Simulation summary

According to SevenNet-l3i5+D3(BJ) (machine-learned potential), CTe₁₄ [R-3m, No. 166] has a volume of 35 Å³ per atom.
According to AM05, TiV₂Cu [P4mm, No. 99] (in the unit cell of TiNb₂Cu) has a density of states within about 0.2 eV of the Fermi level of 1.437 states/eV per atom and a mean Fermi velocity of 1.983 10⁵ m/s.
At the PET-MAD-S 1.6+D3(BJ) (machine-learned potential) level, MgHg₂ZnTe₄ [R3m, No. 160] (ordered, space group R3m, 10% unlike pairs) shows a formation energy of -0.5 eV per atom.
At the r²SCAN+rVV10 level, Co₃AgCu₂ [P3m1, No. 156] shows a net magnetic moment of 0.9 μB per atom.
At the PBEsol+SOC level, Nd₂CoO₄ [I4/mmm, No. 139] (remark: doubtful) shows a net magnetic moment of 0.5 μB per atom.
According to MN12-SX, Al₂NAs [Pmma, No. 51] has a theoretical smallest direct gap of 1.056 eV.
According to MGGAC, Ni₄Ru₃Al [Pmmm, No. 47] ((001)-plane biaxial strain: +1.5%) has a density of states within about 0.2 eV of the Fermi level of 1.156 states/eV per atom.
According to HISS, C₁₆H₆F₄N₂O₂ [P2₁/c, No. 14] (pressure: 4 GPa) (remark: doubtful) has a hole mass (harmonic mean over directions) of 2.964 m_e.
At the PBEsol+D3(BJ) level, AlAsSiS [P3m1, No. 156] shows a theoretical smallest direct gap of 1.665 eV.
Experiment gives unstrained Ta2O5 (Amm2) a band gap of 4.0 eV (powder, diffuse reflectance). At the PBEsol level, B-tantala ((100)-plane biaxial strain: -1%) shows a theoretical band gap of 3.1 eV.
According to LDA, IrNi6Ag [P4/mmm] has a net magnetic moment of 0.2 μB per atom.
According to r2SCAN, ordered Zr₀.₅Ti₁.₅Ge [Fmm2, No. 42] (under uniaxial strain of +2.4% in the [100] direction, other dimensions fixed) has a density of states within about 0.2 eV of the Fermi level of 0.565 states/eV per atom, an energy relative to the unstrained cell of 7.286 meV/atom and a uniaxial stress, positive in tension of 5.562 GPa.
According to r2SCAN, W₂MoCo₂Si₄ [P3m1, No. 156] has a formation energy of 0.0 eV per atom.
According to PET-MAD-S 1.6 (machine-learned potential), Nb₂Ga [I4/mmm, No. 139] has a shear modulus (Hill average) of 63.06 GPa, a Young's modulus (Hill average) of 165.3 GPa, an elastic constant C11 of 207.2 GPa, an elastic constant C12 of 138.0 GPa, an elastic constant C13 of 92.93 GPa and an elastic constant C33 of 249.3 GPa.
According to PBEsol, Mn₇Ni [Pmmm, No. 47] ((001)-plane biaxial strain: +3%) (remark: doubtful) has a volume of 11 Å³ per atom.
In the lab, Sc2O3 (Ia-3) shows a volume of 11.80 Å³/atom (diffraction). At the r²SCAN+D3(BJ) level, monoclinic scandia shows a volume of 11 Å³ per atom.
At the MACE-MPA-0 (machine-learned potential) level, Ti₂NbGe₂ [P4/mbm, No. 127] shows a bulk modulus of 158 GPa.
According to PBEsol, Ni₃PdInBi [P-6m2, No. 187] has a lowest optical phonon at the zone centre (negative if imaginary) of -37.73 cm⁻¹.
At the MACE-MPA-0 (machine-learned potential) level, LaZr₂Si [Cmcm, No. 63] shows a lowest optical phonon at the zone centre (negative if imaginary) of 48.75 cm⁻¹.
According to PBEsol, Na₂LiTiCl₆ [P-3m1, No. 164] has a net magnetic moment of 0.1 μB per atom.
When unstrained BeSe (zincblende, F-43m) is measured, the smallest direct gap is 5.5 eV (direct gap at zone centre). According to DD-PBE0, B3 beryllium selenide (-3% (111) biaxial strain, out-of-plane dimension fixed) has a theoretical smallest direct gap of 5.500 eV.
At the MACE-MPA-0 (machine-learned potential) level, PbAg₂GeO₄ [I222, No. 23] shows a formation energy of -1.0 eV per atom.
At the r2SCAN level, NbW₂Mo₄ [C2/m, No. 12] (+0.8% [001] uniaxial strain) (remark: doubtful) shows an energy relative to the unstrained cell of 0.866 meV/atom.
According to HSE12s, ordered In₀.₂₅Sc₀.₇₅N [Imm2, No. 44] has a theoretical smallest direct gap of 2.822 eV.